B3LYP run on zinc-blende BP [F-43m], -1.5% biaxial strain in the (001) plane finished: calculated smallest direct gap = 4.850 eV [experiment: BP (F-43m): smallest direct gap = 4.25 eV (film, photo- and electroreflectance)]
HSE06@PBE run on BeZn2S2Se [P3m1] finished: calculated smallest direct gap = 3.200 eV
PBEsol run on AgCuCl2 [P3m1], at 2 GPa finished: calculated smallest direct gap = 0.281 eV
HSE06@PBE run on KYHf2O6 [Amm2] finished: calculated smallest direct gap = 6.250 eV
PW91 run on orthorhombic LaTaO4 finished: calculated smallest direct gap = 3.440 eV
HSE06+D3(BJ) run on MgCdH3F [Amm2], in the MgHgH3F lattice finished: calculated smallest direct gap = 3.404 eV
HSE06@PBE run on In2GaAlS6 [R3], at 1 GPa finished: calculated smallest direct gap = 1.789 eV
HSE06 run on AlN finished: calculated smallest direct gap = 5.691 eV [experiment: band gap = 6.2 eV (wurtzite, 298 K)]
PBE+D3(BJ) run on alpha-quartz SiO2 [P3121], -0.75% isotropic strain within the (0001) plane finished: calculated smallest direct gap = 7.070 eV [experiment: unstrained SiO2 (P42/mnm): optical gap = 8.75 eV (single crystal, 290 K, optical absorption threshold)]
HSE06@PBE run on Al2PAs [P-4m2] finished: calculated smallest direct gap = 2.110 eV
GW (G₀W₀@PBE) run on LiI [Fm-3m] finished: calculated smallest direct gap = 5.963 eV [experiment: band gap = 6.1 eV (NaCl structure)]
PBE run on hexagonal K3Sb, +2% (0001) biaxial strain, out-of-plane dimension fixed finished: calculated smallest direct gap = 0.409 eV [experiment: K3Sb (hexagonal, Na3As type, P63/mmc): band gap = 1.1 eV (n-type)]